Within PBE+U, CoIO4 in Pnma is found to have a lattice constant a of 10.72 Å, a lattice constant b of 5.942 Å and a lattice constant c of 5.350 Å.
monoclinic In2Si2O7 in C2/m (under biaxial strain of +0.75% in the (100) plane) was studied in PET-OMAD-S (machine-learned potential), where its volume equals 12 Å³/atom. Experimentally, unstrained In2Si2O7 (C2/m) has a volume of 11.89 Å³/atom (300 K, diffraction).
monoclinic Ga2B3N3As2 in Cm (P = 4 GPa) was studied in DFT (PBEsol), where its volume equals 11 Å³/atom.
Within WC, tetragonal Ba2ZrSnO6 in P4/mmm is found to have a formation energy of -2.9 eV/atom.
trigonal ordered Cd0.5Zn0.5S0.5Se0.5 in P3m1 was studied in DFT (PBEsol), where its electron effective mass equals 0.09 m_e.
Within DFT (r2SCAN), cubic Mn4Au3AgO12 in Im-3 is found to have a magnetic moment of 0.7 μB/atom.
Within DFT (PBE), AlW3 in R-3m is found to have a volume of 16 Å³/atom.
rhombohedral ordered Hg0.5Zn0.5Te in R3m was studied in DFT (PBE) (remark: doubtful), where its shear modulus (Hill average) equals 15.97 GPa, its Young's modulus (Hill average) equals 42.08 GPa, its elastic constant C11 equals 61.31 GPa, its elastic constant C12 equals 28.07 GPa, its elastic constant C13 equals 23.99 GPa and its elastic constant C33 equals 71.49 GPa.
Within DFT (PBEsol), cubic Cr3Ga in Pm-3n is found to have a density of states within about 0.2 eV of the Fermi level of 0.689 states/eV per atom.
AgAlSSe in R3m (+3% biaxial strain in the (0001) plane) was studied in r2SCAN+D3(BJ), where its energy relative to the unstrained cell equals 10.08 meV/atom and its mean in-plane stress, positive in tension equals 2.405 GPa.
CuPt-ordered GaP0.5As0.5 was studied in DFT (PBE) (remark: without LO-TO splitting), where its highest zone-center phonon equals 337 cm-1.
orthorhombic CoNiB in Ima2 (under biaxial strain of -1.6% in the (001) plane) was studied in DFT (PBEsol), where its volume equals 8 Å³/atom.
hexagonal NbWIr6 in P-6m2 (-2% uniaxial strain parallel to [0001]) was studied in WC, where its density of states within about 0.2 eV of the Fermi level equals 0.421 states/eV per atom.
Within PET-OMat-S (machine-learned potential), tetragonal Mn4H5 in P-42m is found to have a volume of 8 Å³/atom.
Sr2MgWO6 in I4/m was studied in DFT (r2SCAN), where its lowest optical phonon at the zone centre (negative if imaginary) equals 25.80 cm⁻¹.
tetragonal ordered Hf0.5Zr0.5O2 in P-4m2 (+2.4% uniaxial strain parallel to [001]) was studied in DFT (LDA), where its calculated smallest direct gap equals 4.313 eV.
Within DFT (PBEsol), monoclinic CoNi2Cu3Sn2 in Pm is found to have a density of states within about 0.2 eV of the Fermi level of 0.601 states/eV per atom.
Within PBE0, tetragonal Ga3P2As in I-4m2 (at the lattice parameters of In3P2As) is found to have a calculated band gap of 0.9 eV.
brucite-type H2CoO2 (under biaxial strain of -0.8% in the (0001) plane) was studied in optB88-vdW, where its volume equals 8 Å³/atom.
monoclinic WGeO4 in P2/c was studied in DFT (r2SCAN), where its volume equals 14 Å³/atom.
Within DFT (PBEsol), orthorhombic ordered AlAs0.75Sb0.25 in Pmm2 (remark: doubtful) is found to have a hole mass (harmonic mean over directions) of 0.362 m_e.
Within DFT (r2SCAN), rhombohedral MnTi2ZrO6 in R3 is found to have a largest spin moment on one atom of 4.442 μB.
KAlMo2O8 in P-3m1 was studied in DFT (PBE), where its lattice constant a equals 5.609 Å, its lattice constant c equals 7.330 Å, its density equals 3.209 g/cm³, its mean distance to the nearest neighbour equals 1.879 Å, its shortest distance from K to its first shell of neighbours equals 2.967 Å and its longest distance from K to its first shell of neighbours equals 3.799 Å. Measurements on KAlMo2O8 (P-3m1) find a = 5.545, c = 7.07 Å and a density of 3.4 g/cm³ (X-ray density).
Within HSE06@PBE, monoclinic ordered Ge1.5Si1.5N4 in C2 (-2.4% uniaxial strain parallel to [001]) is found to have a calculated smallest direct gap of 4.794 eV.